Calculated properties

| crystal | symmetry | case | method | remark | net spin moment [μB/atom] | experimental value |
|---|---|---|---|---|---|---|
| Fe2CoNi | Pmmm | (110) surface, 4.1 Å film | GGA-PBE | - | 2.04 | - |
| cobalt | Fm$\bar{3}$m | - | DFT-LDA | - | 1.56 | saturation moment per atom = 1.74 μB (fcc, saturation magnetization) |
| SnVS$_2$Se$_2$ | C2/m | - | GGA-PBE | - | 0.13 | - |
| MnMo(0 1 0) surface | Cmmm | 4.2 Å film | GGA-PBEsol | - | 0.50 | - |
| ilmenite FeTiO$_3$(0001) surface | R$\bar{3}$ | 9.2 Å film | HSEsol | - | 0.80 | - |
| fcc iron(0 0 1) surface | - | 3.5 Å film | revPBE | not the ground state | 2.81 | - |
| NiPtCoFe | Cm | - | GGA-PBE | - | 1.33 | Fe0.25Co0.25Ni0.25Pt0.25 (alloy, Fm-3m): saturation moment per atom = 1.456 μB (50 K, isothermal magnetization curve) |
| Ru$_2$BiTiO$_6$ | R3 | - | r2SCAN meta-GGA | - | 0.10 | - |
| PdPtFe$_2$(1 1 0) surface | Pmmm | 6.5 Å film | DFT-LDA | - | 1.70 | - |
| CuAl2-type iron digermanide(1 0 1) surface | - | 9.4 Å film | GGA-PBE | not the ground state | 0.49 | - |
| L10 PtNi(1 1 0) surface | P4/mmm | 7.6 Å film | vdW-DF-C09 | - | 0.48 | - |
| AuNiMn$_2$ | P4/mmm | - | DFT-LDA | - | 1.99 | - |
| Sn$_3$VS$_8$ | P$\bar{3}$m1 | - | DFT-LDA | - | 0.09 | - |
| Co$_2$Fe | - | (001)-cut slab, about 8 Å thick ({0001} on the underlying hexagonal axes) | GGA-PBEsol | - | 1.94 | - |
| MnCrAs$_2$ | - | (010)-cut slab, about 12 Å thick (on the ordered crystal's own axes) | revPBE | - | 1.00 | - |
| ordered Ge$_{0.5}$Si$_{0.5}$CrSe$_3$ | R3 | two-dimensional crystal, 1 layer | r2SCAN meta-GGA | - | 0.60 | - |
| NiP$_2$SnSe$_6$ | C2 | two-dimensional crystal, 1 layer | rev-vdW-DF2 | - | 0.20 | - |
| FeNi(11$\bar{2}$0) surface | R$\bar{3}$m | 7.6 Å film | r2SCAN meta-GGA | - | 1.85 | - |
| CdCl2-type cobalt chloride | - | two-dimensional crystal, 2 layers | PBE+U | - | 1.00 | - |
| FeCo | - | (100)-cut slab, about 8 Å thick | r2SCAN meta-GGA | - | 2.43 | - |
| CaCoNiP2 | I-4m2 | (100) surface, 3.8 Å film | GGA-PBEsol | - | 0.00 | - |
| Cu$_3$Ni$_2$(0 0 1) surface | C2/m | 10.6 Å film | PW91 | - | 0.09 | - |
| rutile VO2 | P42/mnm | (100) surface, 6.9 Å film | PBE+U | - | 0.33 | - |
| Fe3Ni2 | Immm | (001) surface, 20.0 Å film | GGA-PBE | - | 1.86 | - |
| Ag$_2$Ni$_5$(1 0 0) surface | C2/m | 5.1 Å film | GGA-PBE | - | 0.44 | - |
| SnCoCl$_6$ | R3 | two-dimensional crystal, 1 layer | DFT-LDA | - | 0.38 | - |
| MoFeSi$_2$ | P2$_1$ | - | r2SCAN meta-GGA | - | 0.45 | - |
| CrMoO$_4$(1 0 0) surface | Cmmm | 13.0 Å film | GGA-PBE | not the ground state | 0.46 | - |
| L12 Ni$_3$Fe | - | - | GGA-PBEsol | - | 1.19 | saturation moment per atom = 1.22 μB (single crystal, 300 K, atomically ordered, volume magnetization) |
| InTiO$_3$ | R3c | - | SCAN | - | 0.16 | - |
| TiAu2 | I4/mmm | - | GGA-PBE | - | 0.14 | - |
| BaMn2As2 | I4/mmm | (101) surface, 7.5 Å film | GGA-PBE | not the ground state | 1.10 | - |